| Compound | Space group | Case | Functional | Remark | Volume [Å³ per atom] | experimental value |
|---|---|---|---|---|---|---|
| Na2NiO2 | I4/mmm | - | MACE-MPA-0 (machine-learned potential) | not the ground state | 15 | Na2NiO2 (Cmc21): volume 11.84 Å³/atom (diffraction) |
| ordered In₀.₂₅Ga₀.₇₅As | Amm2, #38 | biaxially strained by +1.5% in the (001) plane | GFN1-xTB (tight binding) | - | 25 | - |
| TaSnPtS₆ | P3m1, #156 | at p = 2 GPa | DFT (LDA) | - | 18 | - |
| NbGeC2 | P63mc | at 6 GPa | PET-OMAD-S (machine-learned potential) | - | 13 | - |
| CaGeCO | P3m1, #156 | - | MACE-MPA-0 (machine-learned potential) | - | 17 | - |
| ScInN2 | R-3m | - | DFT-PBEsol | - | 12 | - |
| ordered Ta₀.₄Nb₀.₆P | R3̄m, #166 | - | DFT-r2SCAN | - | 16 | - |
| Ta₂MoCo₉ | R3m, #160 | biaxially strained by +1.6% in the (0001) plane | MACE-MPA-0 (machine-learned potential) | - | 12 | - |
| L12 AuCu₃ | - | biaxially strained by +0.8% in the (001) plane | PET-OMat-S (machine-learned potential) | - | 13 | unstrained AuCu3 (Pm-3m): volume 13.08 Å³/atom (diffraction) |
| FePd₂Pt | Pmmm, #47 | -1.6% strain applied along the [010] axis | DFT-PBEsol | - | 14 | - |
| alumotantite (aluminium tantalate) | - | -2% strain applied along the [010] axis | DFT-PBEsol | - | 10 | unstrained AlTaO4 (Pbcn): volume 10.06 Å³/atom (diffraction) |
| TaVO₄ | Cmmm, #65 | biaxially strained by +0.8% in the (001) plane | DFT-PBE | - | 11 | - |
| titanium orthosilicate | Cmmm, #65 | - | DFT-r2SCAN | - | 9 | - |
| SnGeSi2O8 | Pm | -2% biaxial strain in the (010) plane | DFT (LDA) | - | 9 | - |
| Cu₃In₂AlO₆ | C2/m, #12 | - | optB88-vdW | - | 13 | - |
| In₃Ga₄As₃Sb₄ | R3m, #160 | -1.5% strain applied along the [0001] axis | MACE-MPA-0+D3(BJ) (machine-learned potential) | - | 28 | - |
| WPt | Pmma, #51 | - | SevenNet-l3i5 (machine-learned potential) | - | 16 | - |
| TaSiC2 | P3m1 | +1% biaxial strain in the (0001) plane | DFT-PBEsol | - | 12 | - |
| sodium lanthanum titanate | P4/mmm, #123 | at p = 12 GPa | r2SCAN+SOC | - | 11 | - |
| Cs2TlBiBr6 | Fm-3m | - | DFT-PBE | - | 44 | - |
| LiBiTeO₆ | Imma, #74 | biaxially strained by +1% in the (001) plane | PET-OMat-S+D3(BJ) (machine-learned potential) | - | 16 | - |
| ScGa₂B₃N₆ | Cm, #8 | - | PET-MAD-S 1.6 (machine-learned potential) | - | 9 | - |
| LuY2O4Cl | P4/mmm | at 9 GPa | DFT-PBE | - | 15 | - |
| CdMg₂Bi₂ | P3̄m1, #164 | - | DFT-PBEsol | - | 28 | - |
| In2GaP3 | Imm2 | - | DFT-PBEsol | - | 24 | - |
| MgSO | R3, #146 | - | DFT-PBE | - | 14 | - |
| titania(B) | - | +1% strain applied along the [010] axis | GFN1-xTB (tight binding) | - | 11 | unstrained TiO2 (P42/mnm): volume 10.39 Å³/atom (diffraction) |
| AlBNAs | P6̄m2, #187 | at p = 0.5 GPa | PBE+D3(BJ)+SOC | - | 16 | - |
| CuBi | P63/mmc | +3.6% uniaxial strain along [1-100] | PET-MAD-S 1.6 (machine-learned potential) | - | 21 | - |
| CsLaSn2O6 | I-42m | - | SevenNet-l3i5 (machine-learned potential) | - | 14 | - |
| ScInSiGeO₇ | P1, #1 | biaxially strained by +2.4% in the (001) plane | DFT-PBEsol | - | 12 | - |
| YScSi₂O₇ | C2, #5 | biaxially strained by +3.6% in the (001) plane | DFT-r2SCAN | - | 13 | - |